* tetragonal Ti3Au5 (space group No. 123): WC magnetic moment 0.14 μB per atom
* UCoAs2 (space group P4/nmm): LDA+SOC (remark: doubtful) magnetic moment 0.03 μB per atom [experiment: saturation moment per atom 0.45 μB]
* hexagonal HoFe3Zn2 (space group No. 191): HSE magnetic moment 1.85 μB per atom
* orthorhombic Nb2RuIrO8 (space group No. 44), +1% (001) biaxial strain: r²SCAN+SOC magnetic moment 0.08 μB per atom
* tetragonal HgVC4N4S4 (space group No. 82): vdW-DF-C09 magnetic moment 0.08 μB per atom
* tetragonal Ti3Cu4 (space group No. 139), [110] axis strained uniaxially by +0.75%: GGA-PBEsol magnetic moment 0.05 μB per atom
* RuPtCoAl3 (space group P4mm), +3% biaxial strain in the (001) plane, other dimensions held: r²SCAN magnetic moment 0.09 μB per atom
* rhombohedral CsOsBr6 (space group No. 166), under 1 GPa pressure: rSCAN magnetic moment 0.38 μB per atom
* orthorhombic Ti5VFe6 (space group No. 71): r²SCAN (remark: doubtful) magnetic moment 0.07 μB per atom
* monoclinic Co2PdNi2 (space group No. 12): GGA-PBEsol magnetic moment 1.00 μB per atom
* monoclinic MnCO3 (space group No. 13), magnetic configuration: parallel: SCAN0 magnetic moment 1.00 μB per atom
* infinite-layer YNiO2: HISS (remark: doubtful) magnetic moment 0.25 μB per atom
* double perovskite Ba2MoNiO6: PBEsol+SOC (remark: not the ground state) magnetic moment 0.20 μB per atom
* cubic WCo (space group No. 221): r²SCAN+SOC (remark: not the ground state) magnetic moment 1.16 μB per atom
* cubic ReNiSn (space group No. 215), under 5 GPa pressure: MS0 magnetic moment 0.12 μB per atom
* cubic NbMnNiAl (space group No. 216), at the lattice parameters of NbMnIrAl: GGA-PBEsol magnetic moment 0.00 μB per atom